Calculated properties

| Crystal | Space group | System | Method | Result | experiment |
|---|---|---|---|---|---|
| Mn$_{3}$Zn intermetallic | P4/mmm | - | r2SCAN | energy of formation 0.0 eV per atom | - |
| RbNiBr$_{3}$ (rubidium nickel tribromide) | Pm-3m | - | r2SCAN+rVV10 fit to orders, mean field | mean-field Néel temperature by the fit to orders 885 K | - |
| potassium chromium phosphide (K$_{2}$CrP$_{2}$) | Ibam | - | r2SCAN+rVV10 | net moment 0.0 μB per atom | - |
| ZrSn(BO$_{3}$)$_{2}$ | R-3 | - | r2SCAN | theoretical band gap 3.8 eV | - |
| KCo2Ge2 | I4/mmm | - | r2SCAN | volume 19 Å³ per atom | - |
| NiRhAl$_{4}$ intermetallic | Pmn2$_{1}$ | - | r2SCAN | volume 14 Å³ per atom | - |
| FeSeCl$_{8}$ | Cm | - | r2SCAN+rVV10 | volume 26 Å³ per atom | - |
| calcium chromium arsenide (CaCr$_{2}$As$_{2}$) | I4/mmm | - | r2SCAN | energy of formation -0.6 eV per atom | - |
| chromium beryllium gallium silicide (Cr$_{4}$BeGaSi$_{2}$) | I4/mcm | - | r2SCAN | largest atomic moment 2.20 μB; magnetisation 0.00 T; size of the spin polarisation at Fermi level 0.0 %; lead of parallel spins over the best other order -110.2 meV per magnetic atom | - |
| RbBePO$_{4}$ (rubidium beryllium phosphate) | Pna2$_{1}$ | - | PBE0 | theoretical least direct gap 7.75 eV; density 3.36 g/cm³; energy above competing phases -80 meV/atom | - |
| lithium iron palladium nitride (Li$_{2}$Fe$_{11}$Pd$_{3}$N$_{4}$) | Pmmm | - | r2SCAN | volume 11 Å³ per atom | - |
| LaPtBe intermetallic | I4$_{1}$md | - | r2SCAN | density 9.27 g/cm³; states at Fermi level 0.676 per eV per atom | - |
| NaAgBr4 | P21/c | - | HSEsol | theoretical least direct gap 1.48 eV; density 4.17 g/cm³; energy above competing phases 83 meV/atom | - |
| barium calcium manganese germanide (BaCaMn$_{2}$Ge$_{2}$) | P4/nmm | - | r2SCAN | shear modulus 27 GPa; Young's modulus 64 GPa | - |
| rubidium sodium gold silicide (RbNa$_{2}$AuSi$_{4}$) | Pmmn | - | r2SCAN+rVV10 | theoretical least direct gap 0.91 eV | - |
| LiBrF$_{4}$ | P4$_{2}$/m | - | TASK | theoretical excess of the least direct gap over the band gap in TASK 0.11 eV | - |
| cesium nickel aluminum oxide (Cs$_{4}$Ni$_{3}$AlO$_{8}$) | P-4 | - | r2SCAN | net moment 0.0 μB per atom | - |
| Na$_{2}$ZnSiS$_{4}$ | Pc | - | DD-r2SCANH with spin-orbit coupling | excess of the least direct gap over the band gap by DD-r2SCANH 0.14 eV | - |
| CrOCl (chromium(III) oxychloride) | Pmmn | compare: mixture | PBEsol | band gap in PBEsol 0.58 eV | band gap 2.8 eV |
| calcium copper silicide (CaCu$_{2}$Si$_{2}$) | I4/mmm | - | r2SCAN | volume 16 Å³ per atom | volume 16.32 Å³/atom (diffraction) |
| ilmenite silver bismuthate | - | - | r2SCAN | net moment 0.0 μB per atom | - |
| Mn$_{6}$Pt$_{9}$Zn$_{2}$Ga$_{2}$ intermetallic | P4mm | - | r2SCAN | net moment 0.0 μB per atom | - |
| LiPbBr3 | R3c | - | r2SCAN+rVV10 | net moment 0.0 μB per atom | - |
| potassium nickel oxide (KNiO$_{2}$) | C2/m | double counting: following, kelvin: 600 | PBEsol+DMFT at 600 K, paramagnetic | gap of the paramagnet by DMFT 1.5 eV; paramagnet's largest lasting local moment along one axis by DMFT 1.1 μB; largest instantaneous local moment along one axis by DMFT 1.35 μB | - |